First-principles data

Task: estimate the LDA result for Heusler Co2MnSi (Fm-3m) (on the lattice of Co2MnGa).
Answer: elastic Debye temperature 564.5 K
When unstrained Co2MnSi (Fm-3m) is measured, the Debye temperature is 520 K (calorimetric, low-temperature specific heat).

Task: estimate the rev-vdW-DF2 result for SiC3 (P-4m2).
Answer: elastic Debye temperature 1461 K